Simulation summary

Crystal & Space group & System & Functional & Remark & Result & experiment \\
\hline
CoPt6Ni5 & Cmmm, No. 65 & - & r²SCAN & - & DOS within ~0.4 eV of E_F 0.970 states/eV per atom; spin polarization around the Fermi energy -61.06 %; largest on-site spin moment 2.230 μB & - \\
Ca4AuZn & P4/mmm, No. 123 & (101)-oriented surface, 10.5 Å film & HSE06 & - & calculated band gap E_g 0.00 eV & - \\
Cd2HgSSe2 & P3m1 & (11-20) surface, 6.4 Å film & vdW-DF-cx & doubtful: it includes the strain energy of another functional's geometry & surface formation energy 0.42 J m-2 & - \\
Ni3V2O8 & Cmce & - & vdW-DF-C09 & - & largest on-site spin moment 1.488 μB & ordered moment 2.4 μB (single crystal, for Ni, 0.1 K, single-crystal neutron diffraction) \\
Ag3Al5 & P4mm, No. 99 & neutral Ag vacancy (site 3 of 3), 32-atom cell & HISS & - & DOS within ~0.4 eV of E_F 0.248 states/eV per atom & - \\
Sn3Si3N8 & Pm, No. 6 & - & HSE06 & - & V/N 13.2 Å3/atom & - \\
γ-Nb4N3 & I4/mmm & Co substituting for Nb (4-fold site), 25% Co & LDA & - & DOS within ~0.4 eV of E_F 0.711 states/eV per atom & - \\
B4NP2As & Cm, No. 8 & (010)-oriented surface, 4.6 Å film & LDA & - & valence band maximum below the vacuum level 5.87 eV & - \\